Compound  Symmetry  lab value  Functional  Result
beta-lutetium disilicate  -  optical gap = 7.15 eV (10 K, exciton peak in synchrotron VUV luminescence excitation), density = 6.1 g/cm³ (type C (monoclinic), powder, X-ray density)  hybrid DFT (HSE06)  theoretical minimum direct energy gap 6.51 eV; mass density 6.20 g/cm³; energy above the convex hull of competing phases -19 meV per atom
Cu2SiSe2S  Cc  -  hybrid DFT (HSE06)  theoretical minimum direct energy gap 1.75 eV; mass density 4.83 g/cm³; energy above the convex hull of competing phases 24 meV per atom
LiPbOCl  C2/m  -  hybrid DFT (HSE06)  theoretical minimum direct energy gap 3.74 eV; mass density 5.32 g/cm³; energy above the convex hull of competing phases -2 meV per atom
NiMn2Cr2O8  P1  -  DFT (r2SCAN)  theoretical minimum direct energy gap 1.05 eV
Si2(CN2)N2  Aea2  -  hybrid DFT (HSE06)  theoretical minimum direct energy gap 5.83 eV
tetragonal calcium chromate(VI)  I4$_1$/amd  -  hybrid DFT (HSE06)  theoretical minimum direct energy gap 3.70 eV
In2PS  P2/m  -  hybrid DFT (HSE06)  theoretical minimum direct energy gap 1.42 eV
orthorhombic K$_2$CaMgBi$_2$  Pccm  -  hybrid DFT (HSE06)  theoretical minimum direct energy gap 1.34 eV
LaH3  Fm-3m  optical gap = 1.87 eV  hybrid DFT (HSE06)  theoretical minimum direct energy gap 0.43 eV
Rb3ScP2  Ibam  -  hybrid DFT (HSE06)  theoretical minimum direct energy gap 1.38 eV
monoclinic Li$_5$BiO$_5$  C2/m  -  r2SCANh  theoretical minimum direct energy gap 3.49 eV; theoretical band gap in the presence of spin-orbit coupling 3.05 eV; mass density 4.70 g/cm³; energy above the convex hull of competing phases -2 meV per atom
triclinic AgPbF$_6$  P-1  -  r2SCAN+rVV10  theoretical minimum direct energy gap 1.12 eV
monoclinic Ca$_2$Ti$_3$O$_8$  C2/m  -  hybrid DFT (HSE06)  theoretical minimum direct energy gap 4.63 eV
pyrite-type platinum diarsenide  -  -  hybrid DFT (HSE06)  theoretical minimum direct energy gap 1.47 eV
orthorhombic AgHgSI  P2$_1$2$_1$2$_1$  -  hybrid DFT (HSE06)  theoretical minimum direct energy gap 2.47 eV
Pb3P2S8  P213  smallest direct gap = 2.6 eV (cubic)  hybrid DFT (HSE06)  theoretical minimum direct energy gap 3.03 eV
cubic NaTl$_2$BiF$_6$  Fm-3m  -  hybrid DFT (HSE06)  theoretical minimum direct energy gap 4.99 eV
trigonal InGeAsSe  P-3m1  -  hybrid DFT (HSE06)  theoretical minimum direct energy gap 0.86 eV
tetragonal aluminum orthophosphate  I-4  -  hybrid DFT (HSE06)  theoretical minimum direct energy gap 7.65 eV
orthorhombic KCoO$_2$  Pna2$_1$  -  DFT (r2SCAN)  theoretical minimum direct energy gap 0.62 eV
orthorhombic LuCuBeS$_3$  Cmc2$_1$  -  hybrid DFT (HSE06)  theoretical minimum direct energy gap 2.56 eV
orthorhombic CsPt$_2$AuSe$_4$  Cmmm  -  hybrid DFT (HSE06)  theoretical minimum direct energy gap 0.84 eV
HfSeS  R3m  -  DFT-LDA  theoretical minimum direct energy gap 1.35 eV
monoclinic Li$_5$BiI$_4$  P2$_1$/m  -  hybrid DFT (HSE06)  theoretical minimum direct energy gap 1.02 eV